dihafnium silicide in I4/mcm, on the lattice of Ta2Si by LDA+SOC -> density of states within about 0.2 eV of the Fermi level 0.420 states/eV per atom
TiTaC in P3m1, on the lattice of TiWC by DFT (LDA) -> density of states within about 0.2 eV of the Fermi level 0.856 states/eV per atom, mean Fermi velocity 2.964 10⁵ m/s
AlB2-type molybdenum diboride, at 15 GPa by DFT (LDA) -> density of states within about 0.2 eV of the Fermi level 0.459 states/eV per atom, mean Fermi velocity 6.856 10⁵ m/s
Al₃N₂Sb in P3m1 by DFT (PBE) -> density of states within about 0.2 eV of the Fermi level 0.226 states/eV per atom
rhombohedral antimony in R-3m, at 1 GPa by DFT (PBEsol) (remark: doubtful) -> density of states within about 0.2 eV of the Fermi level 0.079 states/eV per atom, Drude plasma energy (mean over directions) 2.655 eV, Drude plasma energy (in the basal plane) 2.949 eV, resistivity times mean free path, ρλ (mean over directions) 66.19 10⁻¹⁶ Ω m², resistivity times mean free path, ρλ (in the basal plane) 55.79 10⁻¹⁶ Ω m², resistivity times mean free path, ρλ (along c) 105.5 10⁻¹⁶ Ω m²
TaZrC₂ in P4/mmm by DFT (PBEsol) -> density of states within about 0.2 eV of the Fermi level 0.284 states/eV per atom, mean Fermi velocity 7.520 10⁵ m/s, Drude plasma energy (mean over directions) 6.364 eV, Drude plasma energy (in the basal plane) 6.268 eV, Drude plasma energy (along c) 6.551 eV, resistivity times mean free path, ρλ (mean over directions) 9.806 10⁻¹⁶ Ω m²
RhAl₃ in Pm-3m by rev-vdW-DF2 -> density of states within about 0.2 eV of the Fermi level 0.314 states/eV per atom
Cr3Si-type Ti₃Pt by DFT (LDA) -> density of states within about 0.2 eV of the Fermi level 1.157 states/eV per atom
rock-salt hafnium nitride in Fm-3m, -1.2% biaxial strain in the (110) plane by DFT (PBE) -> density of states within about 0.2 eV of the Fermi level 0.305 states/eV per atom, mean Fermi velocity 10.69 10⁵ m/s, Drude plasma energy (mean over directions) 9.227 eV, resistivity times mean free path, ρλ (mean over directions) 6.542 10⁻¹⁶ Ω m², energy relative to the unstrained cell 5.850 meV/atom, mean in-plane stress, positive in tension -6.572 GPa [observed: HfN (Fm-3m): plasma energy = 8.01 eV (film, 295 K, Drude-Lorentz fit to published optical spectra)]
CaRh₂P₂ in I4/mmm by DFT (PBEsol) -> density of states within about 0.2 eV of the Fermi level 0.567 states/eV per atom, Drude plasma energy (mean over directions) 3.026 eV, Drude plasma energy (in the basal plane) 2.482 eV, Drude plasma energy (along c) 3.893 eV, resistivity times mean free path, ρλ (mean over directions) 20.15 10⁻¹⁶ Ω m², resistivity times mean free path, ρλ (in the basal plane) 28.35 10⁻¹⁶ Ω m²
W7Ti in P-4m2 by DFT (r2SCAN) -> density of states within about 0.2 eV of the Fermi level 0.639 states/eV per atom
LaZn5 in P6/mmm by DFT (r2SCAN) -> density of states within about 0.2 eV of the Fermi level 0.356 states/eV per atom
YTiSn in P4/nmm by DFT (LDA) (remark: doubtful: the average over energy may be far from the value at the Fermi level itself, and can even change the other way) -> density of states within about 0.2 eV of the Fermi level 1.098 states/eV per atom
LaIr2Si2 in I4/mmm by DFT (r2SCAN) -> density of states within about 0.2 eV of the Fermi level 0.342 states/eV per atom
cubic triniobium tin, +1% biaxial strain in the (001) plane by DFT (LDA) -> density of states within about 0.2 eV of the Fermi level 1.344 states/eV per atom
Ti₂InB in P6₃/mmc by PW91 -> density of states within about 0.2 eV of the Fermi level 0.609 states/eV per atom